First-principles data

[r²SCAN] NbPtGe (#62): atomic volume = 16 Å^3/atom
[r²SCAN] ScNi4Si2 (#136): atomic volume = 12 Å^3/atom
[HSE] dolomite calcium magnesium carbonate (#148): atomic volume = 11 Å^3/atom [observed: volume = 10.67 Å³/atom (297 K, diffraction)]
[r²SCAN] Cd2ZnSe3 (#44): atomic volume = 27 Å^3/atom
[r²SCAN+rVV10] Na2GeS3 (#2): atomic volume = 22 Å^3/atom
[r²SCAN] CdAlBiTe (#160): atomic volume = 34 Å^3/atom
[r²SCAN] MnCo7 (#139): atomic volume = 11 Å^3/atom
[r²SCAN] Ti3N2 (#12): atomic volume = 11 Å^3/atom
[r²SCAN0] clathrate-I Ge19Sb4I4: atomic volume = 24 Å^3/atom
[r²SCAN] Ac5Ir2O12 (C2/m): atomic volume = 17 Å^3/atom
[r²SCAN] Ti6C4As (#63): atomic volume = 12 Å^3/atom
[r²SCAN] Na2Au3Ge (#166): atomic volume = 20 Å^3/atom
[r²SCAN+rVV10] ordered ZnTe0.25Se0.75 (#121): atomic volume = 24 Å^3/atom
[r²SCAN+rVV10] ordered Cd0.5Zn0.5GeAs2 (#82): atomic volume = 24 Å^3/atom
[HSE06+D3] ordered Sb2Te1.5Se1.5 (#26): atomic volume = 29 Å^3/atom
[HSE] Li3Zn3Ti6O16 (#4): atomic volume = 11 Å^3/atom